Ca7Ge6 (Pnma): calculated and measured properties

Volume: calculated: r²SCAN 25.61 Å³/atom | experiment: 25.75 Å³/atom (diffraction)